## cubic AlAs$_8$Ga$_7$ in F$\bar{4}$3m
r2SCAN+rVV10 results
shear elastic modulus: 47 GPa
Young's modulus of elasticity: 117 GPa

## monoclinic MnPtSb$_6$ in C2/m
DFT-r2SCAN results
shear elastic modulus: 38 GPa
Young's modulus of elasticity: 92 GPa

## Zr3Au in Pm-3m
DFT-r2SCAN results
calculated band gap E$_g$: 0.0 eV
measured: Zr3Au (Pm-3n): band gap = 0 eV (a metal, no gap)

## VMo3 in Fm-3m
r2SCAN, for its lowest face results
surface energy: 3.06 J m⁻²
WF: 4.59 eV

## Zr2InN in P63/mmc, face: (0 0 1)
r2SCAN+rVV10 results
E$_{surf}$ of the energetically most favourable (001) termination: 1.53 J m⁻²
work function of the most stable (001) termination: 4.07 eV

## tetragonal Se$_3$Sr in P$\bar{4}$2$_1$m
DFT-r2SCAN results
shear elastic modulus: 22 GPa
Young's modulus of elasticity: 55 GPa

## tetragonal Ni$_3$Pt$_4$Ta in I4/mmm
DFT-r2SCAN results
root-mean-square band velocity at E$_F$: 2.64 10⁵ m/s
Drude plasma frequency for E ∥ a: 3.09 eV
ω$_p$,b: 3.09 eV
ħω_p,c: 2.28 eV

## SrZrN2 in R-3m
DFT-r2SCAN results
B$_0$: 162 GPa

## monoclinic N$_5$Sc$_4$Ta in C2/m
DFT-r2SCAN results
V/N: 11 Å³ per atom

## rhombohedral Cl$_6$K$_4$Sn in R$\bar{3}$c
DFT-HSE06 results
calculated direct band gap: 4.57 eV

## trigonal GeMgO$_6$Te in P$\bar{3}$1c
r2SCAN+rVV10 results
V/N: 11 Å³ per atom

## monoclinic As$_4$O$_{15}$Ta$_2$ in P2$_1$
DFT-r2SCAN results
net spin moment: 0.0 μB per atom

## orthorhombic AlFeSc in Cmcm
DFT-r2SCAN results
site magnetic moment (max.): 2.46 μB
saturation magnetisation μ_0M_s: 0.38 T
Fermi-level spin polarization magnitude: 17 %
magnetic energy difference ΔE = E$_{other}$ − E$_{FM}$ (lowest-energy other order): 26 meV per magnetic atom

## Li5GaGe2O8 in Pc, (012) surface
DFT-r2SCAN results
γ$_{surf}$: 0.9 J m⁻²

## tetragonal Al$_3$CuP$_2$Se$_2$ in P$\bar{4}$m2
DFT-HSE06 results
calculated band gap E$_g$: 1.9 eV

## orthorhombic O$_{12}$W$_3$Y$_2$, H at an interstitial site
r2SCAN, against HSE06's band edges results
donor transition level below the conduction band minimum: 1.79 eV
energy of the defect's acceptor level (E$_{VBM}$ = 0): 4.36 eV
deepest defect transition level, from the nearer of the VBM and CBM: 1.79 eV
formation energy of interstitial H⁺ with the Fermi level at the valence band maximum (H$_2$ gas reference): -2.22 eV

## hexagonal BFe$_6$Ge$_2$ (11$\bar{2}$1) surface in P$\bar{6}$2m
DFT-r2SCAN results
γ$_{surf}$: 1.7 J m⁻²

## monoclinic Ag$_2$HgSe$_2$SnTe$_2$ in C2
the study of doping limits (r2SCAN+rVV10, against HSE06's band edges) results
n-type doping limit below the CBM: -0.15 eV
E$_{pin}$(p-type) − E$_{VBM}$: 0.23 eV
min(n-type doping limit below CBM, p-type doping limit above VBM): -0.15 eV

## orthorhombic BCuHg$_2$S$_4$ in Pmn2$_1$
DFT-r2SCAN results
density ρ: 6.48 g/cm3
E$_{compound}$ − E$_{competing}$ phases: 49 meV/atom
atomization energy per atom: 3.15 eV per atom

## monoclinic MoN$_4$Sc$_3$ in P2/c
DFT-r2SCAN results
calculated direct band gap: 0.65 eV

## AlGeO3 in P-31m
G₀W₀@r2SCAN (with r2SCAN's spin-orbit coupling added) results
calculated spin-orbit-corrected G0W0 minimum direct gap: 6.18 eV
calculated minimum direct gap minus fundamental gap from G0W0 with spin-orbit coupling: 0.00 eV

## triclinic CuC$_2$H$_4$SI in P$\bar{1}$
DD-r2SCANH with spin-orbit coupling results
difference between the lowest direct and fundamental band gaps (E$_{dir}$ − E$_g$) in DD-r2SCANH: 0.00 eV

## orthorhombic In$_9$Mg$_2$Sr$_3$ (011) surface in Immm
DFT-r2SCAN results
WF: 3.9 eV

## RhTaO4 in I41md
DFT-r2SCAN results
heat of formation: -2.2 eV per atom

## orthorhombic Cd$_3$Se$_4$TeZn$_2$ in Imm2, S at an interstitial site
r2SCAN+rVV10 results
binding energy E$_b$ of one inserted S atom: -1.03 eV
effective volume of one added sulfur atom: 15.6 Å3
change in total magnetic moment of the cell on adding one S atom: 0.00 μB

## wurtzite ZnO in P63mc, (10-10) surface, sites: 1
the study of adsorption in the RPA (on RPBE's orbitals and r2SCAN's structures) results
RPA adsorption energy of H: 0.58 eV

## orthorhombic AlCdSSb in Pna2$_1$
DFT-r2SCAN results
net spin moment: 0.0 μB per atom

## Ba2CdP2 in Cmc21
DFT-HSE06 results
calculated band gap E$_g$: 1.4 eV

## monoclinic N$_3$WY in C2/c
DFT-r2SCAN results
ΔE for the lowest-energy site swap of two unlike atoms: 3.76 eV

## triclinic Ag$_{16}$InSe$_{32}$Y$_{15}$ in P1
DFT-HSE06 results
density ρ: 5.91 g/cm3
E$_{compound}$ − E$_{competing}$ phases: 18 meV/atom

## TaPt in P4/mmm, (101) surface
learned potential, on a structure that it relaxed and DFT didn't results
MLIP adsorption energy of O (MLIP-relaxed structure, no DFT relaxation): -1.88 eV

## SrPdCd2 in Cmcm, (130) surface
DFT-r2SCAN results
WF: 3.4 eV